BST 50/50 (space group Amm2), neutral O(i), 30-atom cell, from the pure elements by DFT-r2SCAN (remark: doubtful: it includes the strain energy of another functional's geometry) => defect formation energy 1.52 eV
cobalt metal (space group Fm-3m), (111)-oriented surface, 12.0 Å film by revPBE => WF 4.63 eV [measured: Co (fcc, Fm-3m): work function 5 eV]
aurous chloride (space group I41/amd) by DFT-HSE06 => calculated band gap Eg 2.33 eV
ZrTiN2 (space group P4/mmm) by DFT-r2SCAN (remark: doubtful: it includes the strain energy of another functional's geometry) => ΔHf -1.87 eV atom⁻¹
Ta2SiS2 (space group R-3m), sheet, 2 layers by DFT-PBE => density of states within about 0.2 eV of the Fermi energy 0.337 states/eV per atom
Na3ClI2 (space group P-3m1), (11-20) surface, 6.6 Å film by DFT-HSE06 => calculated minimum direct energy gap 4.080 eV
Al3InP2Sb2 (space group Cm) by PET-MAD-S 1.6 (machine-learned potential) => atomic volume 26.0 Å3/atom
lithium vanadium oxyfluoride, (100) film, about 9 Å thick (on the ordered crystal's own axes), with Ni for the outermost V by DFT-PBEsol => total magnetic moment per atom 0.16 μB/atom
In3GaPAs3 (space group Pm) by DFT-PBEsol => atomic volume 26.1 Å3/atom
9R-zinc monosulfide, (11-20)-oriented surface, 5.6 Å film by DFT (LDA) => calculated minimum direct energy gap 2.643 eV [measured: bulk ZnS (cubic, F-43m): band gap 3.8 eV (single crystal)]
VReSi4, (100) film, about 8 Å thick ({001} on the underlying tetragonal axes), with Sn for the outermost Si by vdW-DF-cx => calculated band gap Eg 0.00 eV
2H-copper indium oxide (space group P63/mmc), neutral V(Cu), 32-atom cell by DFT-PBEsol (remark: doubtful) => cell spin magnetic moment 0.352 μB, largest atomic spin magnetic moment 0.121 μB
monoclinic dilithium carbonate, (001)-oriented surface, 11.5 Å film by RPBE => calculated minimum direct energy gap 5.026 eV [measured: bulk Li2CO3 (C2/c): optical gap 7.5 eV (roughly, between 7.1 and 7.6 eV by the onset's assumed shape, at 295 K, by reflection electron energy loss spectroscopy)]
TiPbS2Se2 (space group P3m1) by r2SCAN+rVV10 => density of states within about 0.4 eV of the Fermi energy 0.298 states/eV per atom
Na2CuInP2 (space group P-4m2), (001) surface, 7.1 Å film by DFT (LDA) (remark: doubtful: it includes the strain energy of another functional's geometry) => surface energy σ 0.36 J/m2
GaB3P4 (space group P-43m) by DFT-PBEsol => calculated density 3.461 g cm⁻³, mean NN distance 2.044 angstrom, unit-cell parameter a 4.769 angstrom, avg. distance from Ga to its 4 NNs 2.214 angstrom, avg. distance from B to its 4 NNs 2.020 angstrom